First-principles data

crystal, space group, system, method, remark, result, experiment
V2Sr3O8, C2, -0.8% (001) biaxial strain, PBEsol, -, a-axis lattice constant 9.603 Å; length of lattice vector b 5.532 Å; lattice parameter c 7.439 Å; ρ 4.587 g cm⁻³; average distance from each atom to its closest neighbor 1.883 Å; min. V–1NN distance 1.701 Å, -
C4Br4S3, P-1, "(010) in-plane biaxial strain of +1.5%, no out-of-plane cell relaxation", rVV10, doubtful, average electron effective mass 1.48 m_0, -
NiAs-type MgTe, -, "(0001) in-plane biaxial strain of +4.5%, no out-of-plane cell relaxation", LDA (VWN), -, calculated Eg 0.58 eV, unstrained MgTe (F-43m): band gap 3.5 eV (quoted in the Experimental column of Table 1)
CoTa, P2_1/m, -, PBEsol+DMFT, -, largest lasting magnetic moment of any d shell in the paramagnetic regime 0.087 μ_B; largest unscreened (instantaneous) d-shell local moment 1.436 μ_B; ratio of the quasiparticle effective mass to the band mass 1.179, -
Ni4Fe3Co, P4/mmm, -, SCAN+rVV10, doubtful: it includes the strain energy of another functional's geometry, E_form -0.12 eV per atom, -
GaCdAg6, P4/mmm, -, r2SCAN, -, DOS near EF (about ±0.2 eV) 0.291 states/eV per atom, -
B2PSb, P3m1, -, r2SCAN, -, θD^el 652.1 K, -
Al2YInN4, P3m1, +1.5% (0001) biaxial strain, PBEsol, -, cell volume per atom 13.7 A^3/atom, -
AlSrBr6, Fm-3m, -, r2SCAN, -, ρ 2.979 g cm⁻³; average distance from each atom to its closest neighbor 2.543 Å; a-axis lattice constant 10.98 Å; avg. NN distance at the Sr site (6 neighbors) 3.015 Å, -
Ta2Sr2O7, C2/m, in the Sr2Bi2O7 lattice, evGW0@r²SCAN, -, calculated Eg^dir 6.218 eV, unstrained Ta2Sr2O7 (Cmcm): band gap 4.5 eV
AgCuP2O4, P1, in the CuAgAs2O4 lattice, r2SCAN, -, average distance from each atom to its closest neighbor 1.664 Å; avg. NN distance at the P site (3 neighbors) 1.598 Å, -
TiSiO4, Cmmm, -, WC, -, calculated Eg 1.09 eV, -